Computed values

We ran r2SCAN on Nb16H (space group P-4m2) (no spin) and found that its mean atomic volume is 17.2 Å3/atom.

We ran r2SCAN on hexagonal RuMnGe (space group P-62m) and found that its total magnetic moment per atom is 1.39 μ_B/atom.

When orthorhombic ZnCa₂P₂ (space group Cmc2₁) is calculated with r2SCAN, the mean atomic volume is 22.0 Å3/atom.

We ran G0W0 with spin-orbit coupling on rhombohedral Ge₄TeSe₃ (space group R3m) and found that its calculated band gap is 0.31 eV.

When orthorhombic BiLa₆S₄ (space group Cmcm) (ISPIN = 1) is calculated with r2SCAN+rVV10, the mean atomic volume is 28.3 Å3/atom.

When the (012) face of monoclinic tetraphosphorus heptoxide (P₄O₇) (space group P2₁/c) is calculated with r2SCAN+rVV10, the surface energy per unit area is 0.17 J/m2.

We ran r2SCAN on B2 cobalt aluminide (space group Pm-3m) and found that its formation enthalpy is -0.54 eV per atom. When it is measured, the formation enthalpy is -110 kJ/mol.

When cubic V₂Sm₂O₇ (space group Fd-3m) is calculated with r2SCAN+U, the volumetric mass density is 6.55 g/cm^3 and the signed distance to the hull of all other phases (positive above) is 81 meV/atom.

When BiSbTeSe2 (space group R3m) is calculated with HSE06, the calculated minimum direct band gap is 0.59 eV. In experiments on BiSbTeSe2 (tetradymite solid solution, R-3m), the band gap is 0.3 eV (77 K, scanning tunneling spectroscopy).

When tetragonal In₅CuDy (space group P4/mmm) is calculated with LDA (remark: 4f levels left out), the calculated band gap is 0.00 eV.

When HgCdTe2 (space group C2/m) is calculated with r2SCAN, the mean atomic volume is 31.7 Å3/atom.

We ran r2SCAN on monoclinic Bi₂Au (space group C2/c) and found that its mean atomic volume is 30.5 Å3/atom.

We ran r2SCAN+rVV10 on tetragonal BeMgTe₂ (space group I-42d) and found that its mean atomic volume is 27.5 Å3/atom.

When rhombohedral In₂Ti₂N (space group R-3m) is calculated with r2SCAN, the incompressibility is 114 GPa.

We ran DD-r2SCANH with spin-orbit coupling on MgGa2GeN4 (space group I-42m) and found that its excess of the smallest direct bandgap over the fundamental bandgap at the DD-r2SCANH level is 0.00 eV.

When trigonal Zn₅Te₄Se (space group P3m1) is calculated with HSE06, the calculated minimum direct band gap is 1.51 eV and the calculated Eg (with SOC) is 1.20 eV.

When monoclinic InCdAgSe₃ (space group Cm) is calculated with r2SCAN, the ε_elec from r2SCAN is 8.32.

We ran r2SCAN+rVV10 on the triclinic ZrHf₃O₈(001) surface (space group P1) and found that its surface energy per unit area is 1.93 J/m2.

When orthorhombic cyanogen (C₂N₂) (space group Pbca) is calculated with r2SCAN+rVV10, the calculated band gap is 4.83 eV.

When monoclinic SnAg₃P₇ (space group P2₁/m) is calculated with derived from a search for surface states (r2SCAN), the semi-local surface gap normalised to the bulk value, Eg,surf/Eg,bulk is 78 %.

We ran r2SCAN on HfZr2Fe9 (space group R-3m) and found that its volumetric mass density is 8.44 g/cm^3, its signed distance to the hull of all other phases (positive above) is 39 meV/atom, its cohesion energy is 5.11 eV per atom and its density of states at the Fermi level is 0.40 per eV per atom.

When Ti3GeO8 (space group C222) is calculated with HSE06, the calculated minimum direct band gap is 3.99 eV.

We ran r2SCAN on CsNbN2 (space group Fd-3m) and found that its volumetric mass density is 4.79 g/cm^3, its signed distance to the hull of all other phases (positive above) is 9 meV/atom and its cohesion energy is 5.18 eV per atom.

When monoclinic UMg₃N₄ (space group P2/c) is calculated with HSE06, the formation enthalpy is -1.19 eV per atom.

We ran r2SCAN+rVV10 on monoclinic AuSbTe (space group C2/m) and found that its volumetric mass density is 9.12 g/cm^3, its signed distance to the hull of all other phases (positive above) is 104 meV/atom, its cohesion energy is 3.05 eV per atom and its density of states at the Fermi level is 0.23 per eV per atom.

We ran r2SCAN+U on monoclinic lithium manganese(III) oxide and found that its shear modulus μ is 69 GPa and its Young's modulus is 172 GPa.

When tetragonal MgAg₂GeTe₄ (space group I-42m) is calculated with G₀W₀@r2SCAN (with r2SCAN's spin-orbit coupling added), the calculated G0W0+SOC direct band gap is 0.67 eV and the calculated energy difference between the lowest direct and fundamental quasiparticle gaps (G₀W₀ including spin–orbit coupling) is 0.00 eV.

When the Beᵢ defect in orthorhombic IrNbGe (space group Pnma) is calculated with r2SCAN, the binding energy Eb of one inserted Be atom is -1.79 eV, the effective volume of one added beryllium atom is 9.1 Å^3 and the net spin moment change of the simulation cell after inserting one beryllium atom is 0.00 μ_B.

When the orthorhombic Au₃Ca₇(011) surface (space group Pbca) is calculated with r2SCAN, the surface energy per unit area is 0.65 J/m2.

We ran RPBE on the (101) face of orthorhombic europium orthosilicate (Eu₂SiO₄) (space group Pnma) (remark: relaxed again to a volume 8% larger than its try's) and found that its ΔE_H (RPBE) is 1.14 eV.

We ran r2SCAN on orthorhombic InRu₂Gd₂ (space group Immm) and found that its calculated band gap is 0.00 eV.

We ran r2SCAN on tetragonal SnCdRb₂Te₄ (space group I-42m) and found that its shear modulus μ is 10 GPa and its Young's modulus is 26 GPa.